First-principles data

At the DFT (r2SCAN) level, hexagonal Ti3GeC2 [P6_3/mmc, hexagonal] shows a formation enthalpy of -0.95 eV/atom.
According to DFT (r2SCAN), IrSi3As3 [Cm] has a density of 6.41 g/cc, an E_hull (compound itself excluded from the hull) of -21 meV/atom and a crystal binding energy relative to isolated atoms of 4.60 eV/atom.
At the DFT (r2SCAN) level, rutile SnO2 shows an elastic shear modulus of 99 GPa and a Young modulus of 255 GPa. As measured, it has a shear modulus of 101.8 GPa (single crystal, average of measured elastic constants) and a Young's modulus of 263 GPa (298 K).
According to an independent-particle absorption spectrum (r2SCAN, shifted to HSE06's gap), monoclinic Si3F10 [C2, monoclinic] has a calculated energy of the absorption threshold above the fundamental gap of 0.00 eV, a birefringence value (Δn) at λ = 589 nm of 0.193 and an index of refraction n for 589 nm light of 1.36.
According to Boltzmann equation in PET-MAD, on a structure that the potential relaxed and DFT didn't, orthorhombic CsKMgBr2Cl2 [Pmc2_1, orthorhombic] (temperature: 300) has a relative coherence contribution to the lattice thermal conductivity at 300 K (BTE, machine-learned potential) of 40.26 %, a four-phonon scattering rate normalized to the total rate for heat-carrying phonons at 300 K (BTE with MLP force constants) of 11.5 %, a Λ50 at 300 K (phonon BTE, MLIP) of 5.7 nm, a 300 K lattice thermal conductivity (LTC) along a from the Peierls–Boltzmann equation using a machine-learned potential of 0.77 W/m-K, a bb component of the lattice thermal conductivity tensor at 300 K (BTE with MLIP force constants) of 0.36 W/m-K and a κL along c at 300 K (MLIP-BTE) of 0.34 W/m-K.
At the DFT (r2SCAN) level, hexagonal Li2PtAl3O6 [P6_3/mmc, hexagonal] shows a density of 6.08 g/cc, an E_hull (compound itself excluded from the hull) of 10 meV/atom, a crystal binding energy relative to isolated atoms of 5.77 eV/atom and a DOS at the Fermi level of 0.04 per eV per atom.
At the r2SCAN+U level, monoclinic TiNbO4 [Pc, monoclinic] shows a magnetic moment of 0.00 μ_B/atom.
According to hybrid DFT (HSE06), cubic Ca6Sn2NH [Fm-3m, cubic] has a calculated bandgap of 0.99 eV.
According to hybrid DFT (HSE06), Ag2GaBTe4 [I-4] has a calculated smallest valence-to-conduction band separation at the same k-point of 1.59 eV.
At the DFT (r2SCAN) level, CsKLiBiO3 [P21/m] shows a calculated smallest valence-to-conduction band separation at the same k-point of 3.33 eV and a calculated band gap with SOC of 3.24 eV.
At the DFT-PBEsol level, tetragonal TiPt4Zn2Al [P4/mmm, tetragonal] shows a density of 14.34 g/cc, an E_hull (compound itself excluded from the hull) of 34 meV/atom and a DOS at the Fermi level of 0.30 per eV per atom.
According to DD-RSH-CAM with spin-orbit coupling, orthorhombic LaLuSc2O6 [Pmc2_1, orthorhombic] has a calculated bandgap of 7.48 eV.
According to hybrid DFT (HSE06), X2-Lu2SiO5 [C2/c] has a calculated smallest valence-to-conduction band separation at the same k-point of 6.25 eV and a calculated band gap with SOC of 6.24 eV. In the lab, it shows an optical gap of 6.6 eV (8 K).
At the a learned potential, at 300 K with vibrations, on a structure that the potential relaxed and DFT didn't level, tetragonal YCoC [P4_2/mmc, tetragonal] shows a V(300 K) from an ML potential including phonons of 15.15 Å3/atom.
According to DFT-PBEsol, hexagonal LiAuGa [P6_3/mmc, hexagonal] has a density of 9.61 g/cc, an E_hull (compound itself excluded from the hull) of -39 meV/atom and a DOS at the Fermi level of 0.27 per eV per atom.
At the DFT (r2SCAN) level, hexagonal MoRe3Os4 [P-6m2, hexagonal] shows a K0 of 390 GPa.